Crystal; Symmetry; Case; Functional; Remark; Result; experimental value
Ba2ZrTiO6; Fm-3m; neutral Cu interstitial, 30-atom host supercell; GGA-PBEsol; -; "calculated widest gap in the density of states around EF 1.706 eV; calculated occupied-unoccupied gap 0.000 eV"; undoped Ba2ZrTiO6 (alloy, Pm-3m): band gap = 3.3 eV (diffuse reflectance)
VIr2Zn(110); P4/mmm; 5.9 Å thick layer; HSEsol; -; calculated bandgap energy 0.00 eV; -
LaCo2Zn5; Immm; -; GGA-PBEsol; -; atomic volume 15.6 A^3/atom; -
Y2AgAl8; Cmmm; Sn dopant on an Al site (site 2 of 3), on 1 of 24 sublattice sites; r²SCAN; -; substitutional energy 0.37 eV; -
Ca2RuZn6; P-3m1; -; PET-OMAD-S (machine-learned potential); -; bulk modulus K 71 GPa; -
double perovskite NaMgLaTeO6; -; Li dopant on a Na site, on 1 of 4 sublattice sites; GGA-PBEsol; -; "length of lattice vector a 5.560 Å; cell parameter along the b axis 5.528 Å; c 7.838 Å; mean dopant-site bond length (CN = 7) 2.525 Å; relative variation of the volume per atom -0.462 %"; -
TiSn4Se10; -; neutral vacant Se site (site 5 of 5) in a sheet, 30-atom host supercell; r²SCAN; -; work function 5.16 eV; -
ScHf3N4; Pm-3m; -; PET-OMat-S (machine-learned potential); -; atomic volume 11.6 A^3/atom; -
Cs2SnZn2Te4; C2/m; (010) surface, 9.0 Å film; r²SCAN; -; calculated bandgap energy 1.38 eV; -
Sn5Si2Ge7; R3m; neutral vacant Ge site (site 2 of 7), 42-atom supercell, elemental reference states; rev-vdW-DF2; doubtful: it includes the strain energy of another functional's geometry; E_form -0.28 eV; -
CoPtNi4; Cmmm; -; HSE; doubtful: the cell isn't fully relaxed; net magnetic moment μ 1.01 Bohr magnetons per atom; -
Ta2MnFe; P4/mmm; -; r2SCAN-L; -; calculated bandgap energy 0.00 eV; -
Y2Ir6B; Fm-3m; -; r²SCAN; -; "isotropic Poisson ratio (VRH) 0.279; polycrystalline longitudinal sound velocity 5.003 km/s; polycrystalline shear wave velocity 2.771 km/s; elastic-constant Debye temperature TD 369.9 K"; -
CaYPt2; Fm-3m; (110) surface, 7.3 Å film; TM; -; D(E) averaged from about 0.2 eV below to about 0.2 eV above EF 0.514 states/eV per atom; -
MoPt4Ni3; C2/m; Co dopant on a Ni site (next to 4 Mo and 8 Pt), on 1 of 12 sublattice sites; r2SCAN+rVV10; -; "D(E) averaged from about 0.4 eV below to about 0.4 eV above EF 1.007 states/eV per atom; spin polarisation in the vicinity of the Fermi level -32.39 %; largest on-site spin moment 1.902 μB"; -
Ca4Ga2Al; R-3m; (10-11) surface, 13.1 Å film; HSE; -; work function 2.95 eV; -
PdNiTe(010); Pnma; 5.6 Å thick layer; LDA; -; D(E) averaged from about 0.2 eV below to about 0.2 eV above EF 0.762 states/eV per atom; -
TiTaCo3Cu; R3m; Zr dopant on a Ti site, on 1 of 4 sublattice sites; PET-OMAD-S (machine-learned potential); -; substitutional energy 0.04 eV; -
Zr4FeCo; I422; -; optB88-vdW; -; D(E) averaged from about 0.4 eV below to about 0.4 eV above EF 1.066 states/eV per atom; -
Mn2CoAl; F-43m; Cd dopant on a Mn site (next to 4 Co and 4 Mn), on 1 of 16 sublattice sites; r²SCAN; doubtful: the run may have ended in a false, metastable or unconverged electronic or spin state; "length of lattice vector a 5.925 Å; mean dopant-site bond length (CN = 8) 2.612 Å; relative variation of the volume per atom 0.849 %"; -
Bi5Sb7(010); Cm; 13.2 Å thick layer; HSE; doubtful: the cells may differ in a second way, such as a distortion that only some of them made, so their differences needn't come from the stated change; calculated minimum vertical band gap 0.562 eV; -
Sc2Te3; R-3c; -; HSE; -; atomic volume 30.4 A^3/atom; Sc2Te3 (Fddd): volume = 29.41 Å³/atom (298 K, diffraction)
Sn7Ge3Si4; Cm; Al substituting for Sn (site 3 of 7), 1 in 21; HSE; -; D(E) averaged from about 0.4 eV below to about 0.4 eV above EF 0.085 states/eV per atom; -
TiAu2; I4/mmm; Rh dopant on an Au site, on 1 of 18 sublattice sites; r2SCAN+rVV10; doubtful: it includes the strain energy of another functional's geometry; substitutional energy -0.70 eV; -
B6As5Sb; Pm; Si dopant on a B site (site 6 of 6), on 1 of 24 sublattice sites; r²SCAN; doubtful; substitutional energy 1.89 eV; -
SrMg2Cu2Sn2; R-3m; -; HSE; -; D(E) averaged from about 0.4 eV below to about 0.4 eV above EF 0.175 states/eV per atom; -
Fe2Co2Ni(11-20); R3m; 4.9 Å thick layer; r²SCAN; -; net magnetic moment μ 2.14 Bohr magnetons per atom; -
Zr4N5(001); C2/m; 20.4 Å thick layer; HSE; -; D(E) averaged from about 0.2 eV below to about 0.2 eV above EF 0.165 states/eV per atom; -
Mg2Ir5CoB2; P4/mbm; neutral Ir vacancy (4-fold site), 40-atom cell; N12; -; "D(E) averaged from about 0.4 eV below to about 0.4 eV above EF 0.608 states/eV per atom; spin polarisation in the vicinity of the Fermi level -27.61 %; net magnetic moment of the simulation cell (spin only) 8.654 μB; largest on-site spin moment 1.658 μB"; -
Pb3SnSe4(100); I4/mmm; 15.2 Å thick layer; HISS; -; calculated minimum vertical band gap 0.800 eV; -
U2Co2Al(100); P4/mbm; 3.5 Å thick layer; GAM; doubtful; "D(E) averaged from about 0.2 eV below to about 0.2 eV above EF 2.081 states/eV per atom; spin polarisation in the vicinity of the Fermi level 57.35 %; largest on-site spin moment 2.645 μB"; -
BaAuZnIn; R3m; -; r²SCAN; -; D(E) averaged from about 0.4 eV below to about 0.4 eV above EF 0.620 states/eV per atom; -